Formula  Space group  System  Method  Remark  Result  measured
cubic Nb6MnAl  Pm-3  neutral Al-on-Nb antisite defect, supercell of 32 atoms  rMS-RPBEl  doubtful  largest on-site spin moment 2.389 Bohr magnetons  -
tetragonal ZrNb2N (100)  P4/nmm  9.8 Å slab  DFT-LDA  -  WF 3.71 eV  -
cubic CaRhP  P2_13  S dopant on a P site, 1/8 substitution  HSE  -  DOS within ~0.4 eV of E_F 0.224 states/eV per atom  -
monoclinic ordered Cd0.25Zn0.75S0.25Te0.75  Pm  neutral missing Te atom (site 2 of 3), 32-atom supercell, referenced to the pure elements  HSE  doubtful: it includes the strain energy of another functional's geometry  E_form 3.36 eV  -
MgAg3ZnGa  P21/m  (100) surface, 22.2 Å film  HSE  -  theoretical energy band gap 0.00 eV  -
triclinic Cr3CoTe4Br4  P1  -  rVV10  -  theoretical density 5.541 g/cm3; ⟨d_NN⟩ 2.615 Å; lattice parameter along the a axis 7.169 Å; unit-cell edge length b 7.385 Å; c-axis length 7.528 Å; mean interatomic distance between cobalt and its 6 nearest neighbouring atoms 2.599 Å  -
hexagonal YPd3Al2  P6_3/mmc  neutral C interstitial, supercell of 36 atoms  GGA-PBEsol  -  DOS within ~0.4 eV of E_F 0.434 states/eV per atom  -
monoclinic In6AlP2As5  Cm  neutral missing In atom (site 3 of 6), 42-atom supercell, referenced to the pure elements  HSE  doubtful  E_form 4.37 eV  -
tetragonal SrHfO3  I4/mcm  Mg substituting for Sr, 1 in 6  r²SCAN  doubtful: the cell's symmetry or starting geometry may have kept it from a lower structure  doped-site bond distance d_avg, averaged over the 8 nearest neighbours 2.589 Å  -
Mg2Cd3Te5  Imm2  (100) surface, 9.2 Å film  r²SCAN  -  surface formation energy 0.31 J m⁻²  -
tetragonal Al7P2As5  I-4m2  neutral P interstitial, 70-atom supercell, referenced to the pure elements  r²SCAN+D4  doubtful: it includes the strain energy of another functional's geometry  E_form 2.95 eV  -
monoclinic Sc6Ge2PTe3  C2/m  neutral missing Sc atom (site 1 of 2), supercell of 36 atoms  HSE12s  -  DOS within ~0.4 eV of E_F 0.164 states/eV per atom  -
trigonal ScAl5N6 (10-10)  P31m  4.8 Å slab  r²SCAN+D3(BJ)  -  theoretical energy band gap 2.69 eV  -
monoclinic Li3Ba2NbN4 (001)  C2/c  4.8 Å slab  HSE  -  theoretical energy band gap 1.95 eV  -
tetragonal Ag3AsS4  I-42m  -  r²SCAN+D3(BJ)-ATM  -  mean atomic volume 22.4 Å³/atom  Ag3AsS4 (Pmn21): volume 22.33 Å³/atom (diffraction)
tetragonal Co2Cu2Al  I4/mmm  -  r²SCAN  doubtful: it relaxed to a cell whose proportions differ from the given one's by over 8%  bulk modulus 159 GPa  -
ThSe2Cl2  C2/m  sheet, 3 layers  HSE06+D3(BJ)  -  electron affinity (EA) 4.14 eV  -
trigonal BaCa2MgSi2O8  P-3  Ga dopant on a Si site, 1/6 substitution  HSE  -  theoretical maximum gap around the Fermi energy 5.660 eV; theoretical ε(lowest unoccupied) − ε(highest occupied) 0.844 eV; net μ_spin per cell 1 Bohr magnetons; largest on-site spin moment 0.617 Bohr magnetons  -
monoclinic Mo6ScCo17  C2  -  r²SCAN  -  lattice parameter along the a axis 9.677 Å; unit-cell edge length b 8.797 Å; c-axis length 6.563 Å  -
tetragonal Pd5Ni  P4/mmm  -  r²SCAN  -  DOS within ~0.2 eV of E_F 1.106 states/eV per atom; spin polarisation in the vicinity of the Fermi level -63.41 %; largest on-site spin moment 1.095 Bohr magnetons  -
FeGe2  I4/mcm  Au substituting for Fe, 1 in 8  PBEsol+DMFT  -  largest local d moment surviving at long times in the paramagnet 1.461 Bohr magnetons; max. instantaneous d moment 2.110 Bohr magnetons  -
hexagonal ordered TaW0.5Mo0.5P2 (11-20)  P-6m2  6.5 Å slab  GGA-PBEsol  -  surface formation energy 2.70 J m⁻²  -
hexagonal SrPdSb (11-20)  P-6m2  9.1 Å slab  r²SCAN+D3(BJ)-ATM+SOC  -  WF 3.88 eV  -
LiNbO3-type ZnSnO3  R3c  Be substituting for Zn, 1 in 8  HSE  doubtful: it includes the strain energy of another functional's geometry  substitutional energy -1.56 eV  -
Cd2ZnSe3  Imm2  Ga substituting for Cd, 1 in 10  r²SCAN+SOC  doubtful: it includes the strain energy of another functional's geometry  substitutional energy 1.22 eV  -
tetragonal Zr4Ta3Nb4VN4  I4mm  -  SevenNet-l3i5 (machine-learned potential)  -  formation energy per atom -0.80 eV atom⁻¹  -
monoclinic MoO2Cl2  Cc  -  r²SCAN+rVV10  doubtful  electron effective mass m* 1.36 mₑ  -
monoclinic AgCu4 (001)  C2/m  4.1 Å slab  EAM (force field)  -  surface formation energy 1.56 J m⁻²  -
monoclinic BiSb3S8  Cm  -  r²SCAN+D3(BJ)  -  formation energy per atom -0.35 eV atom⁻¹  -
Hf3S2SeTe3  Cm  sheet, 2 layers  r²SCAN+D3(BJ)-ATM  -  DOS within ~0.2 eV of E_F 0.105 states/eV per atom  -
tetragonal Zr4CoGa (101)  P4/mcc  6.2 Å slab  vdW-DF3-opt1  -  DOS within ~0.2 eV of E_F 1.238 states/eV per atom  -
hexagonal Ta4VN5  P-6m2  -  HSE  -  DOS within ~0.4 eV of E_F 0.039 states/eV per atom  -